Benchmark for spinel MnCr2S4 (Fd-3m)

### Volume
| source | value | notes |
|---|---|---|
| experiment | 18.45 Å³/atom | diffraction |
| AM05 | 17.2 Å³/atom | calculated |
| LAK | 19.18 Å³/atom | calculated |
| PBEsol | 17.11 Å³/atom | calculated |
| BEEF-vdW | 18.75 Å³/atom | calculated |
| PBE0 | 18.66 Å³/atom | calculated |
| OFR2 | 17.72 Å³/atom | calculated |
| RPBE | 18.94 Å³/atom | calculated |
| optB86b-vdW | 17.74 Å³/atom | calculated |
| HSE06 | 18.68 Å³/atom | calculated |
| r2SCAN+rVV10 | 18.21 Å³/atom | calculated |
| PBE | 18.09 Å³/atom | calculated |
| LDA | 16.25 Å³/atom | calculated |
| vdW-DF3-opt2 | 17.62 Å³/atom | calculated |
| r²SCAN | 18.42 Å³/atom | calculated |

### Curie-Weiss temperature
| source | value | notes |
|---|---|---|
| experiment | -10 K | fit above 300 K |
| experiment | -27 K | spinel, linear extrapolation of inverse susceptibility up to 800 K |
| r²SCAN | 37 K | calculated |

### Net moment
| source | value | notes |
|---|---|---|
| experiment | 0.1757 μB | saturation moment per atom, single crystal, 1.8 K, SQUID magnetometry |
| experiment | 0.171 μB | saturation moment per atom, spinel, canted Yafet-Kittel spin structure |
| r²SCAN | 0.857 μB/atom | calculated |
| revPBE | 0.857 μB/atom | calculated |
| OFR2 | 0.143 μB/atom | calculated |
| BEEF-vdW | 0.857 μB/atom | calculated |
| PBEsol | 0.143 μB/atom | calculated |
| PBE | 0.143 μB/atom | calculated |
| RPBE | 0.857 μB/atom | calculated |
| LDA | 0.143 μB/atom | calculated |
| LAK | 0.857 μB/atom | calculated |
| B3LYP | 0.857 μB/atom | calculated |
| vdW-DF-cx | 0.143 μB/atom | calculated |
| HSE06 | 1.571 μB/atom | calculated |
| r2SCAN+D4 | 0.857 μB/atom | calculated |
| PBE0 | 1.571 μB/atom | calculated |

### Lattice constant a
| source | value | notes |
|---|---|---|
| experiment | 10.07 Å | spinel |
| experiment | 10.11 Å | diffraction |
| experiment | 10.129 Å | spinel |
| SCAN | 10.07 Å | calculated |
| optB88-vdW | 10.04 Å | calculated |
| OFR2 | 9.975 Å | calculated |
| r²SCAN | 10.1 Å | calculated |
| PBE | 10.04 Å | calculated |
| rev-vdW-DF2 | 9.977 Å | calculated |
| BEEF-vdW | 10.16 Å | calculated |
| LDA | 9.691 Å | calculated |
| HSE06 | 10.15 Å | calculated |
| PBE0 | 10.15 Å | calculated |
| LAK | 10.24 Å | calculated |
| PBEsol | 9.859 Å | calculated |
| optB86b-vdW | 9.978 Å | calculated |
| PBE+U | 10.27 Å | calculated |